DFT results

SmCoIn5 (P4/mmm) was studied in r²SCAN, where its bulk resistivity at room temperature equals 13.1 uOhm cm.

Al4GeO8 (C2/m) was studied in r²SCAN, where its lattice thermal conductivity κa at room temperature from r2SCAN BTE calculations equals 16.35 W/m·K, its b-axis lattice thermal conductivity at room temperature from the Boltzmann transport equation with r2SCAN equals 41.37 W/m·K, its r2SCAN BTE lattice thermal conductivity along c at room temperature equals 20.23 W/m·K, its MFP below which phonons contribute 50% of κ_lat at room temperature (r²SCAN, BTE) equals 50.9 nm, its isotopically pure average lattice thermal conductivity at room temperature (r2SCAN, BTE) equals 27.35 W/m·K and its four-phonon scattering fraction for heat-carrying modes at room temperature from the Boltzmann transport equation with r2SCAN equals 2.6 %.

Within r²SCAN, Hf2SnP (P63/mmc) is found to have a mean atomic volume of 20.5 Å³/atom.

Within r²SCAN+rVV10, Nb3SeS3 (P63/m) is found to have a calculated band gap of 0.00 eV.

MnNi3Ge2 (P63/mmc) was studied in r²SCAN, where its mean atomic volume equals 12.4 Å³/atom.

Zr2Ni3 (Cmcm) was studied in r²SCAN, where its net spin moment equals 0.00 μ_B/atom.

C15 LaMg2 (Fd-3m) was studied in r²SCAN, where its mean atomic volume equals 28.3 Å³/atom. Experimentally, LaMg2 (Fd-3m) has a volume of 28.27 Å³/atom (diffraction).

BaZr(BO3)2 (R-3c) was studied in G₀W₀@r²SCAN, with spin-orbit coupling where it matters, at 300 K, where its m*_DOS (electrons, G0W0) equals 1.57 m_e.

Within r²SCAN+rVV10, sodalite-type Ca4Al6O12S (I-43m) is found to have a net spin moment of 0.00 μ_B/atom.

Within anisotropic Eliashberg theory in r²SCAN, ordered ScMg0.5Zn1.5 (P4/mmm) (spin-orbit: if heavy) is found to have a superconducting transition temperature from anisotropic Eliashberg theory in r2SCAN, including any correction for spin-orbit coupling of 0.0 K.

Within r²SCAN+rVV10, HgCl2(2 0 1) surface (Pnma) is found to have a surface energy per unit area of 0.25 J m-2.

Within r²SCAN+rVV10, Ag2HgSiSe4 (I-42m) is found to have a ρ_calc of 6.21 g/cc, an energy relative to competing phases of 29 meV per atom and a cohesive energy of 3.13 eV/atom.

CaIn2O4 (Fd-3m) was studied in Boltzmann equation in r²SCAN, where its coherence fraction κC/(κP + κC) at room temperature from r2SCAN BTE calculations equals 3.96 %, its κL anisotropy (max/min) at room temperature from the r²SCAN phonon BTE equals 1.00, its smallest principal value of the lattice thermal conductivity tensor at room temperature calculated with the r²SCAN functional equals 14.7 W/m·K, its average phonon linewidth-to-frequency ratio at room temperature from the Boltzmann transport equation with r2SCAN equals 1.55 % and its average κL at room temperature (BTE, r2SCAN) equals 14.68 W/m·K.

LaMnInO5 (Pbam) was studied in r²SCAN+U, where its compression modulus equals 163 GPa.

Within r²SCAN, with independent particles, Os (P63/mmc) is found to have a film extinction coefficient at 248 nm of 4.05 and a n (film, λ = 248 nm) of 2.18.

cubic CaSiO3 perovskite (Pm-3m) was studied in r²SCAN0, of the electrons alone, at long wavelengths, where its birefringence δ equals 0.000 and its refractive index equals 1.817. As measured, CaSiO3 (wollastonite, P-1) has a refractive index of 1.63 (at 589 nm, single value). As measured, CaSiO3 (wollastonite, triclinic, P-1) has a size of the birefringence of 0.014 (at 589 nm, natural mineral).

Within r²SCAN+U, with HSE06's ε∞, LiMnVF6 (P321) is found to have an ω_max(Γ) with LO–TO splitting of 631 1/cm.

SbAsSe3 (Pnma) was studied in HSE06+D3, where its mean atomic volume equals 24.2 Å³/atom.

BaNiO3-type BaTiSe3 was studied in r²SCAN+rVV10, from the Fermi surface, where its mean intraband plasma frequency equals 1.32 eV.

HgTe(2 1 0) surface (F-43m) was studied in r²SCAN, where its surface energy per unit area equals 0.23 J m-2.

Mn3Ga2O8 (C2/m) (temperature: 300) was studied in Boltzmann equation in the hybrid HSE06 (remark: without scattering by spins), where its orientationally averaged κph at room temperature from the BTE with HSE06 force constants equals 18.31 W/m·K, its phonon thermal conductivity κph at room temperature in the direction of poorest heat conduction, calculated with HSE06 equals 7.50 W/m·K and its maximum-to-minimum directional phonon thermal conductivity ratio at room temperature from HSE06 equals 4.53.

Within r²SCAN, intrinsic part, bands filled at 300 K, Cu2GeTe2S (Imm2) is found to have a r2SCAN spin Hall conductivity with spin polarization parallel to the spin current of 115 ħ/e S/cm and a spin Hall conductivity (r2SCAN) of -28 ħ/e S/cm.

Within r²SCAN+rVV10, MgGa2SiN4 (I-42m) is found to have a ρ_calc of 4.72 g/cc, an energy relative to competing phases of 28 meV per atom and a cohesive energy of 5.01 eV/atom.

Within the Boltzmann equation for a metal (r²SCAN, scaled by Ziman's formula, with PBEsol's spin-orbit correction), Zr5GaSn3 (P63/mcm) is found to have a ρph(77 K) from Ziman's formula (r2SCAN, with any SOC correction) of 11.50 uOhm cm.